[r2SCAN, intrinsic part, bands filled at 300 K] Bi2AgLa [P4/nmm]: σSH (r2SCAN) = 36 ħ/e S/cm, σSH (r2SCAN, spin ∥ spin current) = 11 ħ/e S/cm
[r2SCAN] PtZnS2 [P4_2/mmc] (remark: without LO-TO splitting): ω_max(Γ) = 409 1/cm
[r2SCAN] CdLi2Sb [F-43m]: formation energy = -0.27 eV atom⁻¹
[HSE06] CsYTe2O6 [P2_1/c]: calculated smallest direct band-gap energy Eg,dir = 4.68 eV
[r2SCAN+rVV10] GaAsCl [P-3m1]: magnetic moment = 0.00 μB per atom
[r2SCAN, with a core hole] Li4Zn2C3N4 [I-4m2], element: C: mean C 1s core-level binding energy from core-hole calculations = 285.33 eV, range of C 1s core-level binding energies across sites = 4.68 eV
[r2SCAN] InSb2Te [R-3m]: −ε′/ε″ (350 nm) = 0.09, reflectance at 350 nm = 54 %, visible light transmission (VLT) at 10 nm film thickness = 29 %, absolute reflectance anisotropy between polarizations at 350 nm = 6 points
[PBE] Al2PdMg6 [P-62m]: formation energy = -0.19 eV atom⁻¹
[r2SCAN] Sn6HgCa [Fm-3m]: magnetic moment = 0.00 μB per atom
[r2SCAN, for the best-conducting or the mean polarisation] NiLi2Ge [F-43m]: lowest plasmon excitation energy (polarization-averaged or polarized along the best-conducting direction) = 15.30 eV
[r2SCAN] MoBa2O5 [P2_1/c]: formation energy = -2.75 eV atom⁻¹
[r2SCAN+rVV10] KBr2Cl [Pnma]: V/N = 29.4 Å³ per atom
[r2SCAN+rVV10] Ba2C6As [R-3m]: solar absorptance of a flat surface = 64 %, −ε′/ε″ (1550 nm) = 1.66, reflectance at 1550 nm = 69 %, absolute reflectance anisotropy between polarizations at 1550 nm = 56 points
[DD-r2SCANH with spin-orbit coupling] WCdSr2O6 [P2_1/c]: calculated band gap = 5.41 eV
[r2SCAN] MgCaAsH [P3m1]: electronic part of the relative permittivity (εel) = 6.97, lowest zone-centre optical mode frequency = 134 1/cm, highest Γ-point phonon frequency including LO–TO splitting = 1244 1/cm, average frequency of the IR-active modes = 159 1/cm
[r2SCAN] α-zirconium chloronitride: calculated band gap = 2.24 eV [observed: ZrNCl (R-3m): band gap 2.5 eV]
[r2SCANh] Sc3RuC4 [Immm]: crystallographic density Dx = 5.15 g/cc
[r2SCAN] Ni3Sn-type La3Al [P63/mmc]: magnetic moment = 0.00 μB per atom
[r2SCAN] monoclinic lithium metatitanate: maximum zone-center phonon frequency without the nonanalytic correction = 734 1/cm, differential Raman cross-section per unit volume of the most intense peak between 120 and 400 cm⁻¹ = 25.9 10⁻⁹ per cm and steradian, combined scattering efficiency of all Raman peaks from 120 to 400 cm⁻¹ (longitudinal optical phonons omitted) = 141.3 10⁻⁹ per cm and steradian, integrated intensity of the strongest Raman peak between 120 and 400 cm⁻¹ relative to the whole spectrum = 3 %
[r2SCAN, from the optical spectrum] WMoO4 [P21]: Drude plasma energy ħω_p = 2.30 eV
[a learned potential, which relaxed it where DFT didn't] Pm2Ge3Te5Br2 [Imm2]: MLIP equilibrium volume V0 = 31.22 Å³ per atom, MLIP formation energy of the MLIP-relaxed structure = -0.884 eV atom⁻¹, energy above hull (E_hull) from relaxation with only a machine learning interatomic potential = 101 meV/atom
[HSE06] SnZr [F-43m]: V/N = 35.6 Å³ per atom
[r2SCAN] In2Sr [P6_3/mmc]: electrical resistivity at 300 K = 43.0 uOhm cm
[r2SCAN+U] MnNiLi2O4 [I-4m2]: magnetic moment = 0.62 μB per atom